Calculated properties

At the HSE06, intrinsic part, bands filled at 300 K level, CaSc3Ge4Te4 (P4mm) shows a spin Hall conductivity (HSE06) of -103 ħ/e S/cm and a SHC for spin along the spin-current direction (HSE06) of 468 ħ/e S/cm. At the r2SCAN+DMFT at 600 K with no U on the anions and a fixed double counting, paramagnetic, from the conductivity under 0.5 eV level, LiMgMn₂GeAs (P4mm) shows a DMFT plasma energy from the partial conductivity sum rule with a cutoff of 0.5 eV of 2.46 eV. According to r2SCAN+rVV10, Na2PrAsSe2S2 (P21) has a V/N of 24.3 Å³ per atom. According to DFT-r2SCAN, Sc2VMoC4 (R-3m) has a density of 5.44 g/cm^3, an energy above the convex hull of competing phases of 43 meV/atom and a N(EF) of 0.28 per eV per atom. At the r2SCAN with the gap of HSE06, with independent particles level, Ca₂Bi₂TiTa₂O₁₂ (P1) shows an extinction coefficient k of the film at 365 nm of 0.00 and a refractive index n of the film at 365 nm of 2.37. At the DFT-r2SCAN level, Cr₆AlSi₂B₆ (Cmmm) (spin-orbit: if heavy) shows a r2SCAN resistivity of a square wire of width 8 nm at 300 K, including any spin-orbit correction of 17.0 μΩ-cm. At the DFT-r2SCAN level, Ni₃CoO₇ (nickel cobalt oxide) (P-1) shows a G of 108 GPa and a Young's modulus E of 277 GPa. According to DFT-r2SCAN, the (10-12) facet of Ti₂V₂AlC₃ MAX phase has a surface energy per unit area of 2.45 J m⁻². At the DFT-r2SCAN level, the (10-12) facet of Zr₂CN (P6₃/mmc) shows a surface energy per unit area of 2.11 J m⁻². At the r2SCAN+rVV10 level, Tl₂ReO₃F₃ (P3m1) shows an E_form of -2.00 eV/atom. According to optB86b-vdW, In2Se3 (Cmc21) has a V/N of 26.2 Å³ per atom. When In2Se3 (R-3m) is measured, the volume is 27.85 Å³/atom (diffraction). At the DFT-r2SCAN level, the Lu-Zr-Co compound LuZrCo₄ (F-43m) shows a G of 54.9 GPa and a Young's modulus E of 146 GPa. According to DFT-r2SCAN, ordered Na₂.₅Li₀.₅AlF₆ (R-3) has a net spin moment of 0.00 μB per atom. At the DFT-HSE06 level, vanadia (P4/n) shows a calculated smallest direct band-gap energy Eg,dir of 2.40 eV, a density of 3.09 g/cm^3 and an energy above the convex hull of competing phases of -39 meV/atom. Measurements on V2O5 (Pmmn) find a smallest direct gap of 2.3 eV (powder, diffuse reflectance) and a density of 3.36 g/cm³ (293 K). According to DFT-r2SCAN, the (40-41) facet of ordered Ta₀.₇₅Nb₀.₂₅N (P-6m2) has a surface energy per unit area of 3.17 J m⁻². At the r2SCAN, at 300 K with vibrations level, Nd4Zn12PbSnGe4 (Pmm2) shows a r2SCAN volume at 300 K including vibrational effects of 20.05 Å³ per atom. According to DFT-HSE06, Rb₂NiAs₂ (rubidium nickel arsenide) (Cmcm) has a calculated smallest direct band-gap energy Eg,dir of 1.59 eV. According to r2SCANh, TiGeWO₆ (Cmmm) has a maximum atomic magnetic moment μ_max of 0.33 μ_B, a saturation magnetization of 0.00 T and an energy of the lowest non-ferromagnetic order relative to the ferromagnetic state of -7 meV per magnetic atom. According to DFT-r2SCAN, NdB2C2 (P4/mbm) has a V/N of 11.1 Å³ per atom. Measurements on NdB2C2 (P4/mbm) find a volume of 10.91 Å³/atom (diffraction). According to DFT-r2SCAN, cadmium germanium phosphide chalcopyrite has a r2SCAN high-frequency relative permittivity of 10.81. Experiment gives it an electronic permittivity of 9.85 (chalcopyrite). At the DFT-r2SCAN level, Li₂BaY₄Te₆ (lithium barium yttrium telluride) (P3m1) shows a V/N of 29.8 Å³ per atom. At the r2SCAN+rVV10 level, Li₄CoCuN₂ (lithium cobalt copper nitride) (P6/mmm) shows a maximum atomic magnetic moment μ_max of 1.55 μ_B, a saturation magnetization of 0.00 T and an energy of the lowest non-ferromagnetic order relative to the ferromagnetic state of -60 meV per magnetic atom. At the Meep, on r2SCAN+U with the gap of VASP's G₀W₀@r2SCAN level, TiGeVO₆ (P4₂nm) (gap: G0W0, wavelength: 193, period: 100, width: 30, height: 150) shows a wire-grid extinction ratio (ER) at λ = 193 nm of 40.4 dB and a WGP transmittance at 193 nm of 28 %. According to r2SCAN+rVV10, the (132) facet of Sr₆CoAl₂Ta₃O₁₈ (Immm) (NSP calculation) has a surface energy per unit area of 1.88 J m⁻². According to Meep, on r2SCAN+rVV10 with the gap of HSE06, Bi3PdGe2Sb3O18 (P312) has a wire-grid extinction ratio (ER) at λ = 193 nm of 45.0 dB and a WGP transmittance at 193 nm of 27 %. At the the Boltzmann equation for a metal (r2SCAN, scaled by Ziman's formula, with PBEsol's spin-orbit correction) level, BiZr3Te2 (P-62m) (spin-orbit: if heavy) shows a phonon contribution to the resistivity at 77 K from Ziman's formula with the r2SCAN functional and any spin-orbit coupling (SOC) correction of 11.06 μΩ-cm. According to DFT-r2SCAN, the Hf-Rh-Pt compound Hf₂RhPt (Cmcm) has a net spin moment of 0.00 μB per atom. According to r2SCAN+rVV10, BaCeSb₂ (barium cerium antimonide) (R-3m) has a G of 23 GPa and a Young's modulus E of 59 GPa. According to DFT-r2SCAN, Ga₄As₃N (P-43m) has a net spin moment of 0.00 μB per atom. At the DFT-r2SCAN level, GaV₃O₉ (gallium vanadium oxide) (C2/c) (remark: without LO-TO splitting) shows a maximum zone-center phonon frequency (no LO-TO splitting) of 1043 cm^-1. According to B3LYP, Li₂Ti₃Pd₂AuInAl₂ (P3m1) has a density of 6.02 g/cm^3 and an energy above the convex hull of competing phases of 135 meV/atom. At the DFT-r2SCAN level, Rb₃K₃BaHfNb₆O₂₁ (R3) shows a static relative permittivity of 42.3.